DFT results

At the rMS-RPBEl level, a neutral Hf vacancy in HfPt6Ag (space group P4/mmm) (32-atom cell, from the pure elements) (remark: doubtful: it includes the strain energy of another functional's geometry) shows an energy of formation of 6.2 eV.
At the r2SCAN+D3(BJ)-ATM level, Cu2ZnI4 (copper zinc iodide) (space group No. 121) shows a m_h* (harmonic average over directions) of 0.666 m₀.
According to HSE06 hybrid DFT, a neutral vacant palladium site (site 3 of 5) in ZrPd14Sn intermetallic (space group No. 123) (simulation box of 32 atoms) has a DOS within ~0.4 eV of E_F of 0.589 states/eV per atom.
At the HISS level, the (11-20) surface of RbNaPb2As2 (rubidium sodium lead arsenide) (space group No. 156) (film thickness 4.3 Å) shows an ionisation energy of 3.2 eV.
At the r2SCAN meta-GGA level, a neutral vacant calcium site in CaZnIn intermetallic (space group No. 62) (simulation box of 24 atoms) shows a DOS within ~0.4 eV of E_F of 0.421 states/eV per atom.
According to r2SCAN+SOC, the (1 0 0) surface of PdAg3 intermetallic (space group No. 59) (film thickness 9.3 Å) has a surface energy of 1.1 J/m2.
At the DFT-LDA level, Ca4Mg2As2BiSb (space group Cm) (remark: doubtful: it includes the strain energy of another functional's geometry) shows a Ca2MgAsSb–Ca2MgAsBi mixing energy (Cmc21 endmembers as reference) of 1.517 meV per atom.
At the DFT-LDA level, a sheet of CdBr2 (space group P63mc) (2 layers) (remark: doubtful) shows a m_h* (harmonic average over directions) of 0.792 m₀.
At the HSE06+D3 level, a sheet of VTeI (space group P21/m) (1 layer) shows a ⟨d_NN⟩ of 2.699 angstrom, a vertical height h between the lowest and highest atoms of 3.543 angstrom, a lattice parameter a of 3.926 angstrom and a b-axis length of 6.536 angstrom.
At the HSE06 hybrid DFT level, ScAg4 intermetallic (space group No. 87) (remark: doubtful: it includes the strain energy of another functional's geometry) shows a heat of formation of -0.2 eV per atom.
At the HSE12 level, the (11-20) surface of AlIn3N3P (space group No. 156) (film thickness 7.1 Å) shows a calculated minimum direct band gap of 1.512 eV.
At the SOGGA level, the (0001) surface of Zr3NO (space group R-3) (15.6 Å film) shows a DOS within ~0.2 eV of E_F of 0.577 states/eV per atom.
According to DFT (PBEsol), a neutral vacant yttrium site (8-fold site) in Mg3Y2 intermetallic (space group No. 123) (simulation box of 40 atoms) has a DOS within ~0.4 eV of E_F of 0.865 states/eV per atom.
At the HSE06 hybrid DFT level, Pd6Ag2B (palladium silver boride) (space group No. 225) (remark: doubtful) shows a DOS within ~0.4 eV of E_F of 0.251 states/eV per atom.
According to GW (G₀W₀@r2SCAN), a neutral vacant sulfur site (site 3 of 3) in Pb4SnS5 (lead tin sulfide) (space group No. 12) (simulation box of 30 atoms) (remark: doubtful) has a calculated maximum bandgap in the neighbourhood of the Fermi energy of 0.399 eV and a calculated HOMO-LUMO gap of 0.399 eV. Experimentally, undoped Pb0.8Sn0.2S (alloy, Pnma) has a band gap of 1.22 eV (295 K, diffuse reflectance).
According to DFT (PBEsol), the (0 0 1) surface of InGaS2 (indium gallium sulfide) (space group No. 15) (film thickness 11.9 Å) has an electron affinity (EA) of 3.9 eV.
According to r2SCAN meta-GGA, Ti3Ru2Au intermetallic (space group No. 123) has a DOS within ~0.2 eV of E_F of 0.706 states/eV per atom.
At the HSE06 hybrid DFT level, the (1 0 1) surface of Mg2Au3Bi intermetallic (space group No. 123) (film thickness 15.8 Å) shows a calculated band-gap energy of 0.0 eV.
According to DFT (PBEsol), a (100) film of Th2NSbO (thickness: approx. 10 Å) has an electron work function of 2.8 eV.
At the HSE03+SOC level, the (110) surface of TaNiAl2 (space group P4/mmm) (4.0 Å film) shows a calculated band-gap energy of 0.0 eV.
According to vdW-DF-C09, neutral titanium on the molybdenum site in Ti3MoSi4 (titanium molybdenum silicide) (space group No. 36) (simulation box of 32 atoms) has a DOS within ~0.4 eV of E_F of 0.544 states/eV per atom.
According to r2SCAN+rVV10, manganese-site tungsten in TiVCrMn intermetallic (space group No. 99) (substituted fraction x = 1/8) has a DOS within ~0.4 eV of E_F of 1.119 states/eV per atom.
At the DFT (PBEsol) level, Ca2LaInSe4 (calcium lanthanum indium selenide) (space group No. 10) shows a heat of formation of -1.6 eV per atom.
According to r2SCAN-L, MgMn2Rh3 intermetallic (space group No. 123) has a DOS within ~0.4 eV of E_F of 0.809 states/eV per atom, a spin polarization around the Fermi energy of 60.48 % and a largest atomic spin magnetic moment of 3.507 Bohr magnetons.